Simulation summary

Within SevenNet-l3i5 (machine-learned potential), Ni9Sn2Sb (I4/mmm) is found to have an incompressibility of 172 GPa. An isolated sheet of Sn3SSe5 was studied in PBEsol, where its hole effective mass m_h* harmonically averaged over directions equals 0.386 m₀. Within PBEsol, B2 TlMg ((001) biaxial strain, ε = +1.5%) (remark: without LO-TO splitting) is found to have a highest phonon wavenumber at q = 0 (without LO–TO splitting) of 148 1/cm. Within PBE, Al3Ni2Rh (P-3m1, No. 164) is found to have a lattice parameter a of 4.150 Å, a c of 5.102 Å, a volumetric mass density of 6.572 g/cm^3 and a nearest-neighbor distance averaged over all atoms of 2.530 Å. KNbO3 (Pm-3m) was studied in PBE, where its lowest zone-centre optic mode frequency (negative when imaginary) equals -239.2 1/cm, its ⟨ε_∞⟩ equals 6.545, its mean long-wavelength refractive index equals 2.558 and its n_e − n_o equals 0.000. In the lab, it shows an electronic permittivity of 4.69. In the lab, KNbO3 (Amm2) shows a refractive index of 2.2 (single crystal, at 633 nm) and a size of the birefringence of 0.1478 (single crystal). Ge4SSe2Te (C2/m, No. 12) was studied in PET-OMAD-S (machine-learned potential), where its incompressibility equals 62 GPa. BiSbSTe2 (R3m, No. 160) was studied in PBE0@PBE, where its calculated VBM–CBM gap equals 1.29 eV. Within PBE, TiNbN2 (P4/mmm) (+1% uniaxial strain along [110], other dimensions held) is found to have a density of states N(E) averaged over approximately E_F ± 0.2 eV of 0.460 states/eV per atom, a Fermi velocity averaged over the Fermi surface of 7.951 10⁵ m/s, an energy relative to the unstrained structure of 1.750 meV per atom and a uniaxial stress (+ tensile, − compressive) of 6.101 GPa. Mg4Cd3O7 (Imm2, No. 44) was studied in PBEsol, where its electron effective mass m* equals 0.24 m₀. Within MACE-MPA-0 (machine-learned potential), CdZnSn2O6 (R3) is found to have a volume per atom of 12.7 Å3/atom. An isolated sheet of NbYN2Br2 was studied in HSE06 (remark: doubtful), where its ionisation energy equals 7.37 eV. Within GFN1-xTB (tight binding), Ti4C3N (Pm-3m, No. 221) (remark: without LO-TO splitting) is found to have a highest phonon wavenumber at q = 0 (without LO–TO splitting) of 538 1/cm. Within PBE, TiBa3O5 (I4/mcm, No. 140) ((110) biaxial strain, ε = -1%) is found to have a volume per atom of 18.1 Å3/atom. Within PBE, AlSb (-3% [111] uniaxial strain) (remark: doubtful) is found to have a ⟨ε_∞⟩ of 12.04. When unstrained AlSb (zincblende, F-43m) is measured, the electronic permittivity is 10.24 (from refractive index). Within PBE, PdAuSn8 (C222) (+2% biaxial strain in the (001) plane, other dimensions held) is found to have a nearest-neighbor distance averaged over all atoms of 2.862 Å, a minimum first-shell distance around Sn of 2.852 Å and a first-shell Sn bond distance (max.) of 3.168 Å. half-Heusler SnNiZr was studied in PBEsol, where its incompressibility equals 135 GPa.